SnMgSiGeN4 [Cm], +2% (001) biaxial strain; LDA; effective mass of electrons: 0.57 mₑ
ordered Hg0.5Cd0.5Se [P3m1]; PBEsol (remark: without LO-TO splitting); highest-frequency Γ mode without LO–TO splitting: 182 1/cm
Ti3SeS2 [Cm], -1.6% uniaxial strain along [100]; PBEsol; mean atomic volume: 14.9 Å^3/atom
ordered Hf0.25Zr0.75 [P6_3/mmc], -0.8% (0001) biaxial strain; BLYP; near-Fermi-level density of states (DOS, window half-width ≈ 0.2 eV): 0.971 states/eV per atom
cubic BaZrO3, -2.25% biaxial (001) strain at constant perpendicular cell length; PBEsol; E_strained − E_unstrained: 20.40 meV atom⁻¹; direction-averaged in-plane stress σ_ip (positive for tension): -10.36 GPa
face-centered cubic Co; r2SCAN; elastic modulus C12: 177.2 GPa; elastic modulus C44: 172.2 GPa; largest single-site spin moment (m_max): 1.933 Bohr magnetons; Voigt-Reuss-Hill Poisson ratio ν_VRH: 0.279; polycrystalline P-wave velocity: 6.369 km/s; transverse sound velocity v_t of the polycrystalline aggregate: 3.527 km/s; vs measured: C12 = 160 GPa (298 K), C44 = 92 GPa (298 K), Poisson's ratio = 0.337 (β (fcc), 298 K); Co (cubic close-packed (fcc), nanocrystalline, Fm-3m): ordered moment = 1.8 μB (film, 21.6 nm, for Co, 300 K, SQUID magnetometry); Co (fcc + hcp): transverse speed of sound = 2.98 km/s (polycrystal, cast, mixed 33% fcc and 67% hcp); Co (hcp, P63/mmc): longitudinal speed of sound = 5730 m/s (293 K)
Mg5ZnS6 [C2/m], +2% uniaxial strain along [100]; HSE06@PBE; calculated lowest direct bandgap: 3.083 eV
fluorite CaF2; PET-OMAD-S (machine-learned potential); mean atomic volume: 13.3 Å^3/atom; vs measured: volume = 13.50 Å³/atom (100 K, diffraction)
TaMo5 [P2/m]; PET-MAD-S 1.6 (machine-learned potential); B_0: 174 GPa
Ba2ZrSnO6 [P4/mmm], +3% biaxial strain in the (100) plane, other dimensions held; PBEsol; lowest zone-center optical phonon frequency (negative if imaginary): 72.92 1/cm; ⟨ε_∞⟩: 4.926
TlSbO2 [P4mm], -2.25% (001) biaxial strain; GW (G0W0 from PBE); calculated lowest direct bandgap: 1.999 eV
SrGaGeH [P3m1]; PBE (remark: doubtful); mean nearest-neighbour distance: 2.161 Å